First-principles data

With LDA, we obtain for ordered Na0.5Li0.5S (P6_3/mmc) (+2.25% biaxial strain parallel to (0001), zero out-of-plane strain) a harmonic average of the effective mass of holes over crystal directions of 0.681 m_0, an E_strained − E_unstrained of 4.870 meV/atom and an avg. in-plane stress (+ = tension) of 1.915 GPa.
With PET-OMat-S (machine-learned potential), we obtain for CsCu2Br3 (Cmcm) (on the lattice of CsCu2I3) a minimum optical phonon frequency ω_min at the Γ point (imaginary modes negative) of -45.52 cm⁻¹.
With MACE-MPA-0 (machine-learned potential), we obtain for La3TiSc2O9 (Cmmm) (remark: without LO-TO splitting) a top zone-centre optical mode of 740 cm⁻¹.
With SCAN, we obtain for Zr4Cr2C3N3 (P4mm) (alternating spin-up and spin-down (100) planes) a volume of 11.6 Å3/atom.
With GGA-PBEsol, we obtain for a sheet of Bi2SSeTe (+0.75% biaxial strain in its plane) an E_strained − E_unstrained of 0.591 meV/atom and a mean in-plane 2D stress (positive = tensile) of 0.587 N/m.
With LAK, we obtain for CoGe (Pnma) (remark: doubtful: it includes the strain energy of another functional's geometry) an E_f of 0.17 eV atom⁻¹.
Calculations on TaSiC2 (P3m1) (+1.5% uniaxial strain along [0001]) with GGA-PBE yield an average transverse strain of -0.308 %.
With r²SCAN, we obtain for Co7Ni (Pmm2) (+1.5% biaxial strain parallel to (001), zero out-of-plane strain) a mean nearest-neighbour distance of 2.475 Å, a min. Ni–1NN distance of 2.480 Å and a longest center-to-vertex distance in the Ni coordination polyhedron of 2.511 Å.
With GGA-PBE, we obtain for Au2NiIn (Pmmm) a density of states within about 0.2 eV of the Fermi energy of 0.577 states/eV per atom, an average Fermi velocity of 5.050 10⁵ m/s, a shear modulus (VRH average) of 35.60 GPa, an E_VRH of 98.57 GPa, a Poisson's ratio ν_H in the Hill approximation of 0.385 and a longitudinal sound velocity v_l (polycrystalline) of 3.688 km/s.
Calculations on Ba3Ti2SnO9 (Cmmm) ((010) in-plane biaxial strain of -0.75%) with GGA-PBEsol yield an E_strained − E_unstrained of 1.834 meV/atom and an avg. in-plane stress (+ = tension) of -2.763 GPa.
Calculations on PdAuSn8 (C222) with GGA-PBE yield a lattice parameter a of 6.577 Å, a b of 11.69 Å, a unit-cell parameter c of 6.614 Å, a crystallographic density D_x of 8.180 g/cm³, a mean nearest-neighbour distance of 2.837 Å and a min. Au–1NN distance of 2.901 Å.
With GGA-PBE, we obtain for rutile vanadium dioxide (P4_2/mnm) (treated as non-magnetic) a density of states within about 0.4 eV of the Fermi energy of 0.804 states/eV per atom and an energy relative to the ferromagnetically initialized configuration of 84.10 meV per V atom.
With GGA-PBE, we obtain for ordered Ba0.5Sr0.5PbO3 (Cmmm) a shear modulus (VRH average) of 50.66 GPa, an E_VRH of 130.3 GPa, a Poisson's ratio ν_H in the Hill approximation of 0.286, a longitudinal sound velocity v_l (polycrystalline) of 4.695 km/s, a polycrystalline transverse sound velocity of 2.570 km/s and a Debye temperature from elastic wave velocities of 339.1 K.
With LDA, we obtain for Co2Al5 (C2/m) ((100) in-plane biaxial strain of +0.8%) a lattice parameter a of 11.58 Å, a b of 2.691 Å, a unit-cell parameter c of 6.275 Å, a crystallographic density D_x of 4.504 g/cm³, a mean nearest-neighbour distance of 2.462 Å and a min. Co–1NN distance of 2.454 Å. As measured, unstrained Co2Al5 (P63/mmc) has a density of 4.329 g/cm³ (X-ray).
Calculations on rutile titanium dioxide (P4_2/mnm) with CHGNet 0.3.0 (machine-learned potential) yield a volume of 10.7 Å3/atom. In experiments on TiO2 (P42/mnm), the volume is 10.40 Å³/atom (diffraction).
With PW91, we obtain for TaNbCN (Pmn2_1) a density of states within about 0.4 eV of the Fermi energy of 0.500 states/eV per atom.
With GGA-PBE, we obtain for Pt3Zn3Sn2 (P-6m2) (+3% biaxial strain in the (0001) plane) (remark: doubtful) a density of states within about 0.2 eV of the Fermi energy of 0.400 states/eV per atom.
Calculations on InAlO3 (R-3c) with GGA-PBEsol (remark: doubtful) yield a second-order elastic constant C11 of 328.9 GPa and a second-order elastic constant C12 of 228.9 GPa.
Calculations on ordered Ba0.5Sr0.5Hf0.5Ti0.5O3 (Pmm2) with PW91 yield a volume of 13.7 Å3/atom.
With MACE-MPA-0 (machine-learned potential), we obtain for LaLuAl2O6 (R32) (-1.2% biaxial strain in the (0001) plane) a volume of 10.4 Å3/atom.
With r²SCAN, we obtain for Ga4Sb3P (P-43m) a Poisson's ratio ν_H in the Hill approximation of 0.238, a Vickers hardness predicted by an empirical model of 5.760 GPa, a longitudinal sound velocity v_l (polycrystalline) of 4.580 km/s, a polycrystalline transverse sound velocity of 2.686 km/s and a Debye temperature from elastic wave velocities of 297.4 K.
With PET-OMAD-S (machine-learned potential), we obtain for SnZnTe2 (R-3m) an E_f of -0.23 eV atom⁻¹.
With optB88-vdW, we obtain for Nb3MoCN3 (Pmm2) a density of states within about 0.2 eV of the Fermi energy of 0.457 states/eV per atom.
Calculations on zinc metasilicate (ZnSiO3) (R32) with GGA-PBEsol (remark: without LO-TO splitting) yield a top zone-centre optical mode of 795 cm⁻¹.